NiRuSi₂ in P2₁; LAK (remark: doubtful: it includes the strain energy of another functional's geometry); ΔH_f: -0.5 eV per atom
CeTe₃, 2D form, +1% in-plane biaxial strain; LDA (remark: doubtful); density of states within about 0.2 eV of the Fermi energy: 1.602 states/eV per atom; spin polarization near the Fermi level: 79.16 %
BP in Fmm2; GFN1-xTB (tight binding); atomic volume: 16 A^3/atom [expt.: BP (F-43m): volume 11.68 Å³/atom (diffraction)]
HfPtS4 in P2/m; LDA (remark: without LO-TO splitting); top zone-centre optical mode: 356 cm⁻¹